First-principles data

crystal; space group; system; functional; remark; result; measured
CuNi2Zr; I4/mmm, tetragonal; -; r²SCAN; -; ΔHf -0.30 eV/atom; -
Sn2Ni2ScLa; P-3m1, trigonal; -; PBEsol; -; room-temperature resistivity 29.8 μΩ-cm; -
aluminum; -; -; PBEsol; -; "electronic density of states near the Fermi level (within about 0.2 eV) 0.385 states/eV per atom; average electron speed at the Fermi level 14.91 10⁵ m/s; Drude plasma energy ħω_p averaged over directions 12.40 eV; bulk resistivity × MFP, directional mean 5.045 10⁻¹⁶ Ω m²"; plasma energy 14.9 eV, product of resistivity and mean free path 7.6 10⁻¹⁶ Ω m² (single crystal, by Fuchs' model, residual resistivity against thickness)
MgLa2GeO6; R-3; +2% uniaxial strain along [11-20]; LDA; -; volume per atom 11.5 Å3/atom; -
Bi2As2STe5; R3m, rhombohedral; on the lattice of Bi2Sb2STe5; r2SCAN+rVV10; -; "avg. NN distance rNN 2.938 Å; ⟨d⟩ from the As site to its 6 NNs 2.974 Å"; -
wurtzite aluminum arsenide; P6_3mc, hexagonal; -2.4% uniaxial strain along [0001]; PBEsol; -; computed energy band gap 1.41 eV; unstrained AlAs (F-43m): band gap 2.16 eV (approximate)
AgMn2GaTe4; I-42m; on the lattice of AgMn2InTe4; PBEsol; without LO-TO splitting; highest Γ-point phonon frequency 186 cm-1; -
WNb2C2; R3m, rhombohedral; -; optB88-vdW; -; volume per atom 12.6 Å3/atom; -
Sr2AsBr; R-3m, rhombohedral; -; PBEsol; without LO-TO splitting; highest Γ-point phonon frequency 158 cm-1; -
NiFeMn2; Pmm2, orthorhombic; at 4 GPa; MEAM (force field); -; volume per atom 11.6 Å3/atom; -
RbScC2S2O4; P-1; -; r²SCAN; -; effective mass of electrons 1.07 m_e; -
ScLaRb2S4; P2/m, monoclinic; -; r2SCAN+D3(BJ)-ATM; without LO-TO splitting; highest Γ-point phonon frequency 284 cm-1; -
SrAg5; P6/mmm; +3% biaxial strain in the (11-20) plane, other dimensions held; PBEsol; -; frequency of the lowest Γ-point optical mode (negative values denote imaginary frequencies) 42.65 cm-1; -
Br3F; Cmc2_1, orthorhombic; at 6 GPa; HSE06+D3; without LO-TO splitting; highest Γ-point phonon frequency 443 cm-1; -
Cd4MgTe5; R3m, rhombohedral; +2.25% uniaxial strain along [1-100]; HSE06; -; "unit-cell parameter a 4.697 Å; cell parameter along the c axis 56.32 Å; ρ 5.232 g cm⁻³; avg. NN distance rNN 2.832 Å; shortest bond length from Te to its first coordination sphere 2.801 Å; maximum distance from Te to its first-shell neighbors 2.857 Å"; -
Bi2Pb4O; I4/mmm, tetragonal; -; r²SCAN; -; electronic density of states near the Fermi level (within about 0.2 eV) 0.190 states/eV per atom; -